* CdSeO3 (Pnma), Sb substituting for Se, 25% Sb: HSE06@PBE computed largest energy gap near the Fermi level 2.398 eV, computed E$_{LUMO}$ − E$_{HOMO}$ 1.048 eV, total spin moment m$_{s}$ of the cell 1 Bohr magnetons, largest local spin magnetic moment μ$_{spin}$ 0.207 Bohr magnetons
* MgScPtSi (P6$_{3}$mc): DFT-PBEsol atomic volume 17.3 Å3/atom
* beta-Ge3N4 (P63/m): PBEsol+D3 computed bandgap energy 2.08 eV
* YGe$_{3}$(001) surface (Cmcm), 5.8 Å film: DFT-PBEsol surface formation energy 1.17 J/m^2
* zinc-blende carborundum(110) surface, 9.2 Å film, hydrogen-capped: DFT-PBE CBM depth below vacuum 3.10 eV
* rutile hafnium(IV) oxide(001) surface, 8.0 Å film: HSE03 computed bandgap energy 4.30 eV; vs measured: bulk HfO2 (amorphous): band gap 5.7 eV (electron energy loss spectroscopy)
* Mg$_{2}$TeSe (P$\bar{4}$m2), $\mathrm{Br_{Te}}$, 1 in 8: DFT (LDA) (remark: doubtful: it includes the strain energy of another functional's geometry) ΔE$_{sub}$ 0.07 eV
* Hf$_{3}$TiC$_{2}$N$_{2}$ (R3m), $\mathrm{Vac_{Hf}}$ (q = 0) (site 3 of 3), 32-atom cell: DFT-r2SCAN average nearest-neighbor outward relaxation at the defect site 0.095 angstrom, maximum atomic displacement in the host lattice 0.113 angstrom
* TaCr$_{2}$ (P6$_{3}$/mmc): DFT-PBEsol atomic volume 13.5 Å3/atom; vs measured: volume 14.11 Å³/atom (diffraction)
* BeTa$_{2}$(101) surface (I4/mcm), 3.8 Å film: DFT-PBEsol average nearest-neighbour interatomic distance 2.417 angstrom, film thickness (nucleus to nucleus) 2.132 angstrom, shortest interatomic contact 2.272 angstrom
* Co$_{2}$Al$_{5}$(100) surface (C2/m), 8.4 Å film: DFT-PBE work function φ 4.35 eV
* KNaAlGaTe$_{4}$ (I222): DFT-PBEsol mass density 4.716 g/cc, average nearest-neighbour interatomic distance 2.842 angstrom, unit-cell edge length a 6.842 angstrom, b lattice parameter 8.276 angstrom, unit cell dimension c 8.322 angstrom, mean Al–neighbor distance (4 nearest neighbors) 2.649 angstrom
* BiAsF$_{10}$ (P4/m): SevenNet-0+D3(BJ) (machine-learned potential) Γ-point frequency of the computational cell's topmost phonon branch 780.1 cm-1
* hafnium germanate (Pmn2$_{1}$): DFT-PBEsol unit-cell edge length a 3.076 angstrom, b lattice parameter 9.298 angstrom, unit cell dimension c 4.617 angstrom
* SnGe$_{2}$W$_{3}$O$_{15}$ (Cm): HSE06@PBE computed bandgap energy 3.84 eV
* PdNiGeSi(100) surface (Pmn2$_{1}$), 10.0 Å film: DFT-PBE (remark: doubtful) density of states N(E) averaged over approximately E$_{F}$ ± 0.2 eV 0.368 states/eV per atom
* Pt$_{2}$NiCu$_{9}$ (P4/mmm): DFT-PBEsol heat of formation -0.08 eV per atom
* GaBSb$_{2}$(11$\bar{2}$0) surface (R3m), 8.0 Å film: PET-OMat-S (machine-learned potential) surface formation energy 0.43 J/m^2
* InGa$_{2}$P$_{2}$As (Imm2): revTPSS CBM effective mass 0.07 m_0
* Sc$_{2}$GeSiO$_{7}$ (Cm): SevenNet-l3i5 (machine-learned potential) heat of formation -2.85 eV per atom
* Ba$_{2}$BiTaO$_{6}$(010) surface (C2/m), 6.1 Å film: DFT-PBE surface formation energy 0.48 J/m^2
* TaNbC (P3m1), (11-20) surface, 6.2 Å film: DFT-PBE work function φ 3.46 eV
* common salt: DFT (LDA) bulk modulus 32 GPa; vs measured: bulk modulus 25.3 GPa (300 K, adiabatic)
* NaAlSi(100) surface (P4/nmm), 12.3 Å film: RPBE density of states N(E) averaged over approximately E$_{F}$ ± 0.2 eV 0.079 states/eV per atom
* marcasite-type RuSb2 (Pnnm), neutral Sb-on-Ru antisite, under -2.4% of biaxial strain in the (001) plane, 24-atom cell, Sb-rich: DFT-PBE E$_{f}$ 2.87 eV
* TiSiC$_{2}$ (P3m1), $\mathrm{P_{C}}$ (site 6 of 6), 1 in 24: MACE-MPA-0 (machine-learned potential) ΔE$_{sub}$ 0.30 eV
* SnPtS$_{4}$ (P2/m), free-standing 2D crystal, 1 layer: PET-OMat-S+D3(BJ) (machine-learned potential) cleaving energy 0.42 J/m^2
* LaY$_{3}$O$_{6}$ (P3m1), $\mathrm{O_{i}}$ (q = 0), 30-atom cell, from the pure elements: DFT-PBE (remark: doubtful: it includes the strain energy of another functional's geometry) E$_{f}$ 0.74 eV
* wurtzite CdTe (P63mc), (10-10) surface, 8.1 Å film: DFT-PBE surface formation energy 0.17 J/m^2
* SrLiSn (P6$_{3}$/mmc): DFT-PBEsol computed bandgap energy 0.00 eV
* CdPbSnS$_{3}$ (Pm): DFT-r2SCAN (remark: doubtful: the gap is so narrow that the bands may be inverted) CBM effective mass 0.21 m_0
* Na$_{2}$PNbS$_{6}$ (R3): DFT-PBE directional harmonic mean hole mass ⟨1/m$_{h}$*⟩⁻¹ 1.660 m_0